crystal  space group  system  lab value  functional  remark  result
W3VGeSi7  I4mm  -  -  PET-OMAD-S (machine-learned potential)  -  VRH shear modulus G 158.3 GPa; VRH-averaged elastic modulus E 376.7 GPa; C11 428.9 GPa; C12 58.62 GPa; C13 94.77 GPa; C33 471.2 GPa
silicon dioxide  P6422  [1-100] axis strained uniaxially by +3%  -  GGA-PBE  doubtful  hole effective mass (harmonic mean over directions) 2.606 m₀
β-moly disilicide  P6222  (0001) plane strained biaxially by +3.6%  unstrained MoSi2 (I4/mmm): highest zone-centre phonon 440 cm⁻¹ (Raman scattering)  PW91  without LO-TO splitting  highest-frequency Γ mode without LO–TO splitting 407 cm^-1
cubic SrHfO3  Pm-3m  at 5 GPa  -  RPBE  without LO-TO splitting  highest-frequency Γ mode without LO–TO splitting 593 cm^-1